Computed values

Crystal  Space group  Functional  Cell volume per atom [Å^3/atom]  experimental value
monoclinic VW₂Si₃Ge₃  Cm  DFT (r2SCAN)  14.0  -
SnGe  F-43m  PET-OMAD-S (machine-learned potential)  28.5  -
Fe3Co2Ni  P2/m  DFT (PBEsol)  10.9  -
KNbO3  P4mm  DFT (r2SCAN)  13.0  volume = 12.98 Å³/atom (diffraction)